trigonal cesium palladium carbide Cs2PdC2 (space group P-3m1, #164); PBEsol; average volume per atom 28.4 Å³/atom [experiment: volume = 29.02 Å³/atom (diffraction)]